Calculated properties

cadmium metatantalate (CdTa₂O₆) in #12
functional: r2SCAN
volume: 13.4 A^3/atom

CuSn4 in P4/nbm
functional: PET-OMat-S (machine-learned potential)
volume: 24.5 A^3/atom

Na2AlScTeSe3 in C2/m
functional: HSE06
volume: 23.7 A^3/atom

La4FeRuRh2Ge8 in Cm
functional: PET-OMat-S (machine-learned potential)
volume: 20.5 A^3/atom

Ta₂NbO₆ in #136
functional: r²SCAN+D3(BJ)
volume: 11.7 A^3/atom

TiRh2Al in I4/mmm
functional: r2SCAN
volume: 14.0 A^3/atom

CdBe₂Se₂S in #9
functional: r2SCAN
volume: 19.4 A^3/atom

Tl₃CdBi in #11
functional: HISS
volume: 29.2 A^3/atom

SnGe₃SSe₃ in #6
functional: PBEsol
volume: 22.4 A^3/atom

SrNiF₆ in #166
functional: PBEsol
volume: 12.1 A^3/atom
expt.: volume = 12.02 Å³/atom (diffraction)

InGaSSe in #31
functional: PBEsol
volume: 22.7 A^3/atom

Y₃Au₂Ag₃ in #189
functional: PET-OMat-S (machine-learned potential)
volume: 23.0 A^3/atom